NiPbF6 (R-3) was studied in DFT-HSE06, where its volume per atom equals 14.4 Å³ per atom. In experiments on it, the volume is 13.71 Å³/atom (diffraction).
Within PET-OMat-S (machine-learned potential), Ni3Sn (I4/mmm) is found to have a volume per atom of 12.9 Å³ per atom. When Ni3Sn (Fm-3m) is measured, the volume is 13.37 Å³/atom (diffraction).
Ga2AlInN2As2 (Pm) was studied in vdW-DF3-opt2, where its volume per atom equals 17.4 Å³ per atom.
Within r2SCAN+D3(BJ)-ATM, Cu2InAlS4 (I-42m) (uniaxially strained by -1.5% along [001]) is found to have a volume per atom of 19.4 Å³ per atom.
CaYPt2 (P4/mmm) was studied in MS0, where its volume per atom equals 21.2 Å³ per atom.
In7P2As2Sb3 (R3m) (uniaxially strained by -1.2% along [0001]) was studied in PET-OMat-S (machine-learned potential), where its volume per atom equals 31.4 Å³ per atom.
BeS (P42/mnm) was studied in PET-MAD-S 1.6 (machine-learned potential), where its volume per atom equals 15.0 Å³ per atom.
MgVSi (P4/nmm) (P = 4 GPa) was studied in DFT-HSE06, where its volume per atom equals 15.5 Å³ per atom.